CaI2 (P-3m1): calculated and measured properties

Lattice constant c
- measured: 6.96 Å (diffraction)
- measured: 6.964 Å (hexagonal)
- measured: 6.97 Å (CdI2 type (C6))
- measured: 6.974 Å
- calculated, LAK: 7.064 Å
- calculated, r2SCAN0: 7.245 Å
- calculated, HSEsol: 7.151 Å
- calculated, MS2: 7.367 Å
- calculated, PBE0: 7.71 Å
- calculated, PBE: 7.864 Å
- calculated, HSE06: 7.721 Å
- calculated, r2SCANh: 7.251 Å
- calculated, SCAN: 7.168 Å
- calculated, HSE06+D3: 6.789 Å
- calculated, LDA: 6.761 Å
- calculated, r2SCAN: 7.25 Å
- calculated, PBEsol: 7.092 Å
- calculated, r2SCAN+D4: 7.055 Å

Band gap
- measured: 6.0 eV
- calculated, rVV10: 3.23 eV
- calculated, DD-r2SCANH with spin-orbit coupling: 5.42 eV
- calculated, LAK, on the r2SCAN+rVV10 structure: 4.00 eV
- calculated, PBE0: 5.73 eV
- calculated, HSE06, on the r2SCAN+rVV10 structure: 4.55 eV
- calculated, HSE06: 4.55 eV
- calculated, GW (G₀W₀@r2SCAN): 6.10 eV
- calculated, PBE: 3.90 eV
- calculated, LDA: 3.11 eV
- calculated, optB86b-vdW: 3.42 eV
- calculated, PBEsol-1/2, on the r2SCAN+rVV10 structure: 5.07 eV
- calculated, r2SCAN: 4.14 eV
- calculated, PBE0, on the r2SCAN+rVV10 structure: 5.26 eV
- calculated, LAK: 4.06 eV

Cohesive energy
- measured: 221.3 kcal/mol, or 3.199 eV per atom
- calculated, diffusion Monte Carlo, on the r2SCAN+rVV10 structure: 3.41 eV/atom
- calculated, RPA, on the r2SCAN+rVV10 structure: 3.17 eV/atom
- calculated, AFQMC, on the r2SCAN+rVV10 structure: 3.42 eV/atom
- calculated, r2SCAN: 3.39 eV/atom
- calculated, PBE: 3.16 eV/atom
- calculated, r2SCAN+rVV10: 3.56 eV/atom

Lattice constant a
- measured: 4.48 Å (diffraction)
- measured: 4.502 Å (CdI2 type)
- measured: 4.49 Å (CdI2 type (C6))
- calculated, optB88-vdW: 4.47 Å
- calculated, r2SCAN: 4.516 Å
- calculated, r2SCAN+D3: 4.475 Å
- calculated, HSEsol: 4.462 Å
- calculated, PBE0: 4.535 Å
- calculated, PBE: 4.543 Å
- calculated, vdW-DF-cx: 4.436 Å
- calculated, HSE06: 4.535 Å
- calculated, PBEsol: 4.434 Å
- calculated, rVV10: 4.487 Å
- calculated, MS2: 4.522 Å
- calculated, r2SCAN0: 4.52 Å
- calculated, RPBE: 4.658 Å
- calculated, LDA: 4.35 Å

Formation energy
- measured: -127.8 kcal/mol, or -1.847 eV/atom (formation enthalpy, CdI2 type, 298 K)
- measured: -533.5 kJ/mol, or -1.843 eV/atom (formation enthalpy, single crystal, 298 K)
- measured: -128.3 kcal/mol, or -1.855 eV/atom (formation enthalpy, 298 K)
- measured: -537 kJ/mol, or -1.86 eV/atom (formation enthalpy, CdI2 type)
- calculated, BEEF-vdW, with its ensemble's spread: -1.692 eV/atom
- calculated, HSE06: -1.812 eV/atom
- calculated, optB86b-vdW: -1.674 eV/atom
- calculated, SCAN: -1.806 eV/atom
- calculated, r2SCANh: -1.908 eV/atom
- calculated, MS2: -1.711 eV/atom
- calculated, HSE06, corrected for spin-orbit coupling: -1.793 eV/atom
- calculated, r2SCAN-L: -1.784 eV/atom
- calculated, r2SCAN: -1.866 eV/atom
- calculated, PBE0: -1.83 eV/atom
- calculated, HSEsol: -1.807 eV/atom
- calculated, PBE: -1.65 eV/atom
- calculated, LDA: -1.648 eV/atom
- calculated, PBEsol: -1.629 eV/atom

Density
- measured: 3.96 g/cm³ (hexagonal)
- measured: 3956 kg/m³, or 3.956 g/cm³ (298 K)
- measured: 4 g/cm³ (hexagonal)
- measured: 3.95 g/cm³ (293 K)
- calculated, PBE+D3(BJ): 4.14 g/cm³
- calculated, vdW-DF-cx: 4.1 g/cm³
- calculated, PBE: 3.47 g/cm³
- calculated, vdW-DF3-opt2: 4.14 g/cm³
- calculated, r2SCAN+rVV10: 4.05 g/cm³
- calculated, HSE06+D3: 4.27 g/cm³
- calculated, rev-vdW-DF2: 4.08 g/cm³